The neutral Pb vacancy (V_Pb) in CsH₆IrPb in P3m1, #156 (72-atom simulation cell) was studied in r2SCAN, where its mean outward shift of the defect site's first shell of neighbours equals -0.117 Å and its largest shift of a host atom equals 1.573 Å.
Within r2SCAN, the (100) surface of WTiSi2 in Pmn21 (6.0 Å film) is found to have a mean distance to the nearest neighbour of 2.448 Å, a distance between the film's outermost nuclei of 4.204 Å and a shortest distance between two atoms of 2.412 Å.
the (100) GaIn₅P₆ surface in C2, #5 (6.2 Å slab) was studied in r2SCAN, where its surface energy equals 0.79 J/m².
A (111) slab of vacancy-ordered double perovskite cesium hexachlorotellurate(IV) (12.0 Å slab) was studied in PBE0@PBE, where its theoretical band gap equals 4.24 eV. When bulk Cs2TeCl6 (Fm-3m) is measured, the optical gap is 3.15 eV (powder, 300 K, UV-vis absorption).
Within HSE06, the neutral Gd vacancy (V_Gd) in GdKS₂ in R-3m, #166 (28-atom simulation cell) (remark: doubtful: the k-mesh, or the interpolation on it, may be too coarse) is found to have a theoretical gap between filled and empty levels of 0.070 eV.
TiIn7As5Sb3 in Cm (middle pair) was studied in HISS, where its theoretical widest gap near the Fermi level equals 0.856 eV, its theoretical gap between filled and empty levels equals 0.856 eV, its net spin moment of the cell equals 2 μB and its largest spin moment on one atom equals 0.946 μB.
The neutral O vacancy (Vac_O) (site 4 of 4) in Cs₂O₁₃V₅ in I4mm, #107 (40-atom simulation cell) was studied in PBEsol+U, where its theoretical gap between filled and empty levels equals 1.203 eV.
the (110) NbRhZr₂ surface in P4/mmm, #123 (4.7 Å slab) was studied in r²SCAN+SOC, where its work function equals 3.78 eV.
Y substituting for Sn in rock-salt SnSe in Fm-3m (1 in 16) was studied in r²SCAN+SOC (remark: doubtful), where its substitution energy equals -3.44 eV.
Within LDA, a neutral Ru vacancy in Ca3Ru4Ge4 in I-43m (44-atom cell, from the pure elements) (remark: doubtful: it includes the strain energy of another functional's geometry) is found to have a formation energy of 1.09 eV.
A neutral Al vacancy (12-fold site) in FeAl2 in Fd-3m (24-atom cell, Al-rich) was studied in HSE06 (remark: doubtful: it includes the strain energy of another functional's geometry), where its formation energy equals 2.91 eV.
Mg2Sn5 in P4/mbm was studied in PBEsol (remark: without LO-TO splitting), where its highest zone-center phonon equals 205 cm⁻¹.
A 2D form of silicon monophosphide (SiP) in R-3m, #166 (1 monolayer) was studied in HSE06+D3, where its mean distance to the nearest neighbour equals 2.256 Å, its height between the outermost atoms equals 4.308 Å and its lattice constant a equals 3.512 Å.
Within SevenNet-0 (machine-learned potential), the (010) Ge₆Se₅Te surface in Cm, #8 (5.9 Å slab) is found to have a surface energy of 0.26 J/m².
AsCsZn in C2/m, #12 was studied in HSE06, where its shortest distance between two atoms equals 2.435 Å.
Within B3PW91, O₈SiTi₃ in Cm, #8 is found to have a theoretical widest gap near the Fermi level of 4.645 eV and a theoretical gap between filled and empty levels of 4.645 eV.
Within PBEsol, CaFeNiSi₂ in I-4m2, #119 is found to have a density of states within about 0.2 eV of the Fermi level of 0.489 states/eV per atom, a shear modulus (Hill average) of 82.63 GPa, a Young's modulus (Hill average) of 202.3 GPa, an elastic constant C11 of 226.5 GPa, an elastic constant C12 of 80.48 GPa and an elastic constant C13 of 75.17 GPa.
Neutral interstitial Cu (Cuᵢ) in FeInO₆Zn₃ in R3m, #160 (33-atom simulation cell) was studied in PBEsol (remark: not the ground state), where its density of states within about 0.4 eV of the Fermi level equals 0.248 states/eV per atom, its spin polarisation near the Fermi level equals -57.74 %, its net spin moment of the cell equals 9.411 μB and its largest spin moment on one atom equals 3.242 μB.
Within N12, the (010) LiC₂HO₂ surface in P-1, #2 (4.7 Å slab) is found to have an ionization energy of 6.07 eV.
The neutral F vacancy (V_F) in F₆GaNaSn in P312, #149 (27-atom simulation cell) was studied in r²SCAN+rVV10, where its theoretical widest gap near the Fermi level equals 1.614 eV and its theoretical gap between filled and empty levels equals 1.106 eV.
Within r2SCAN, substitutional Pt on the Si site (Pt_Si) (site 1 of 2) in α-trisilicon tetranitride (site fraction 1/12) (remark: doubtful) is found to have a theoretical widest gap near the Fermi level of 1.662 eV. In the lab, undoped Si3N4 (P31c) shows an optical gap of 5.6 eV (powder, diffuse reflectance edge).
Within optB88-vdW, a 2D form of AsP in P2/m, #10 (1 monolayer) is found to have an electron affinity of 3.93 eV.
Within LDA+U, BaSrZrMnO6 in F-43m (remark: not the ground state) is found to have a volume of 12.4 Å³ per atom.
Within WC, the (111) surface of RhPt3 in Pm-3m (9.0 Å film) (remark: doubtful) is found to have a density of states within about 0.2 eV of the Fermi level of 2.024 states/eV per atom.